crystal  space group  observed  functional  volume [Å^3/atom]
C12H8AgF6N6P  No. 2  volume = 11.26 Å³/atom (110 K, diffraction)  r2SCAN+rVV10  10.7
Rb3Nd2PmS6  No. 12  -  r2SCAN+rVV10  28.9
Y2Co3ZnGe4  No. 115  -  r²SCAN  16.2
Ti3CoN  No. 63  -  r²SCAN  12.6